1. W4S3Se5 [P3m1], +0.75% uniaxial strain parallel to [0001]: r2SCAN+D3(BJ) length of lattice vector a 3.247 Å, c-axis lattice parameter 25.85 Å, theoretical density 8.627 g/cm3, avg. NN distance r_NN 2.480 Å, distance from tungsten to the closest atom in its first coordination shell 2.416 Å, maximum first-shell bond length around tungsten 2.528 Å
2. Sn2HfTiO6 [I4mm]: DFT (PBEsol) length of lattice vector a 5.593 Å, c-axis lattice parameter 8.437 Å, theoretical density 7.043 g/cm3, avg. NN distance r_NN 2.011 Å, distance from oxygen to the closest atom in its first coordination shell 1.786 Å, maximum first-shell bond length around oxygen 2.071 Å
3. In2Ga4As5Sb [P3m1], +1% uniaxial strain along [11-20]: DFT (r2SCAN) length of lattice vector a 4.163 Å, c-axis lattice parameter 20.51 Å, theoretical density 5.386 g/cm3, avg. NN distance r_NN 2.522 Å, distance from indium to the closest atom in its first coordination shell 2.598 Å, maximum first-shell bond length around indium 2.722 Å
4. LaIr3 [R-3m], -0.8% biaxial strain in the (0001) plane: DFT (PBEsol) length of lattice vector a 5.303 Å, c-axis lattice parameter 26.53 Å, theoretical density 16.55 g/cm3, avg. NN distance r_NN 2.734 Å, distance from iridium to the closest atom in its first coordination shell 2.603 Å, maximum first-shell bond length around iridium 2.749 Å [measured: unstrained LaIr3 (rhombohedral PuNi3 type, R-3m): a = 5.32, c = 26.34 Å (hexagonal setting, diffraction)]
5. hexagonal cupric selenide, -2.4% isotropic strain within the (0001) plane: DFT-LDA length of lattice vector a 3.823 Å, c-axis lattice parameter 17.21 Å, theoretical density 6.519 g/cm3, avg. NN distance r_NN 2.281 Å, distance from selenium to the closest atom in its first coordination shell 2.207 Å, maximum first-shell bond length around selenium 2.403 Å [measured: unstrained CuSe (hexagonal, P63/mmc): a = 3.94, c = 17.26 Å; unstrained CuSe (klockmannite, P63/mmc): density = 6.128 g/cm³ (298 K, X-ray cell volume)]
6. InAl3C3 [P-6m2]: DFT-LDA length of lattice vector a 3.376 Å, c-axis lattice parameter 9.357 Å, theoretical density 4.166 g/cm3, avg. NN distance r_NN 2.002 Å, distance from carbon to the closest atom in its first coordination shell 1.949 Å, maximum first-shell bond length around carbon 2.115 Å
7. Tl3SbS3 [R3m]: DFT (PBEsol) length of lattice vector a 9.344 Å, c-axis lattice parameter 7.353 Å, theoretical density 7.446 g/cm3, avg. NN distance r_NN 2.682 Å, distance from sulfur to the closest atom in its first coordination shell 2.456 Å, maximum first-shell bond length around sulfur 2.456 Å [measured: a = 9.519, c = 7.364 Å (diffraction)]
8. Sc8Zr3Fe4 [Fm-3m]: DFT (PBE) length of lattice vector a 13.19 Å
9. WMoSe2Te2 [Cm], +2.4% uniaxial strain along [010]: rev-vdW-DF2 length of lattice vector a 27.92 Å, cell parameter along the b axis 3.499 Å, c-axis lattice parameter 5.870 Å, theoretical density 8.206 g/cm3, avg. NN distance r_NN 2.604 Å, distance from molybdenum to the closest atom in its first coordination shell 2.537 Å
10. HfTi3O8 [C2/m], -1% isotropic strain within the (100) plane: DFT (PBEsol) length of lattice vector a 9.389 Å, cell parameter along the b axis 5.968 Å, c-axis lattice parameter 4.607 Å, theoretical density 5.790 g/cm3, avg. NN distance r_NN 1.950 Å, distance from titanium to the closest atom in its first coordination shell 1.930 Å
11. Sc2Ge2Te5 [P-3m1], -1% uniaxial strain parallel to [1-100]: rev-vdW-DF2 length of lattice vector a 4.140 Å, c-axis lattice parameter 17.10 Å, theoretical density 5.676 g/cm3, avg. NN distance r_NN 2.909 Å, distance from tellurium to the closest atom in its first coordination shell 2.837 Å, maximum first-shell bond length around tellurium 3.066 Å
12. WPN3 [Amm2], -1% isotropic strain within the (010) plane: DFT (PBEsol) length of lattice vector a 2.728 Å, cell parameter along the b axis 5.384 Å, c-axis lattice parameter 8.965 Å, theoretical density 6.478 g/cm3, avg. NN distance r_NN 1.703 Å, distance from tungsten to the closest atom in its first coordination shell 1.998 Å
13. zinc-blende BP [F-43m], -1.5% uniaxial strain along [111]: DFT (PBEsol) length of lattice vector a 4.503 Å, theoretical density 3.041 g/cm3, avg. NN distance r_NN 1.937 Å, distance from phosphorus to the closest atom in its first coordination shell 1.937 Å, maximum first-shell bond length around phosphorus 1.954 Å, average strain perpendicular to the loading direction 0.151 % [measured: unstrained BP (cubic, F-43m): density = 2.9 g/cm³ (298 K); unstrained BP (zinc blende, F-43m): a = 4.538 Å (single crystal, 100 K, single-crystal XRD)]
14. Sr2HfTiO6 [Amm2], -1.2% uniaxial strain parallel to [100]: DFT (r2SCAN) length of lattice vector a 7.865 Å, cell parameter along the b axis 5.729 Å, c-axis lattice parameter 5.764 Å, theoretical density 6.363 g/cm3, avg. NN distance r_NN 2.082 Å, distance from strontium to the closest atom in its first coordination shell 2.680 Å
15. Pb2SSe [Pmm2]: DFT (PBE) length of lattice vector a 4.320 Å, cell parameter along the b axis 6.118 Å, c-axis lattice parameter 4.355 Å, theoretical density 7.580 g/cm3, avg. NN distance r_NN 2.980 Å
16. ZrHf3Si4 [Pm], +2.4% isotropic strain within the (001) plane: DFT (PBE) length of lattice vector a 5.396 Å, cell parameter along the b axis 3.890 Å, c-axis lattice parameter 6.807 Å, theoretical density 8.588 g/cm3, avg. NN distance r_NN 2.633 Å, distance from zirconium to the closest atom in its first coordination shell 2.742 Å